Formula  Space group  Case  Theory  Remark  Result  experiment
MgMoSe4  P2/c, no. 13  -  WC  -  calculated bandgap 0.00 eV  -
ZnO  R3m  -  HSE  -  calculated bandgap 2.44 eV  ZnO (P63mc): band gap = 3.4 eV
FeNi5  P-62m, no. 189  -  GGA-PBEsol  -  bulk elastic modulus 226 GPa  -
AgCs2CuTe2  Amm2, no. 38  -  HSE  -  volume per atom 36.5 A^3/atom  -
FGaMoO4  P4/nmm, no. 129  -  SevenNet-0 (machine-learned potential)  without LO-TO splitting  highest-frequency Γ mode without LO–TO splitting 943 1/cm  -
InGa3PSb3  R3m  -  GGA-PBEsol  -  E_form -0.12 eV/atom  -
Cd2HgMg2Se5  Imm2, no. 44  -  LDA  -  electron effective mass m* 0.08 m₀  -
MgLaCuZn  F-43m  on the lattice of MgScCuZn  WC  -  density of states within about 0.2 eV of the Fermi energy 0.328 states/eV per atom; mean magnitude of the group velocity on the Fermi surface 5.127 10⁵ m/s  -
As2CsK2RbZn  R3m, no. 160  -  r²SCAN  -  density 3.013 g/cc; mean nearest-neighbour distance 3.013 Å; length of lattice vector a 5.849 Å; unit cell dimension c 28.56 Å; average Zn-site bond length (2 nearest neighbors) 2.285 Å  -
AcCsSSe  R3m, no. 160  -  GGA-PBEsol  -  E_form -1.82 eV/atom  -
AuGaHfPd  F-43m, no. 216  -  vdW-DF2  -  density of states within about 0.2 eV of the Fermi energy 0.472 states/eV per atom; mean magnitude of the group velocity on the Fermi surface 6.319 10⁵ m/s; stiffness matrix element C11 99.58 GPa; stiffness matrix element C12 108.4 GPa; stiffness matrix element C44 18.37 GPa  -
AlNiZnZr  P-6m2, no. 187  -  GGA-PBEsol  -  stiffness matrix element C33 240.5 GPa; stiffness matrix element C44 72.10 GPa; Poisson's ratio ν_H in the Hill approximation 0.275; longitudinal sound velocity v_l (polycrystalline) 5.968 km/s; transverse sound velocity v_t of the polycrystalline aggregate 3.327 km/s; θ_D from the mean sound velocity 445.4 K  -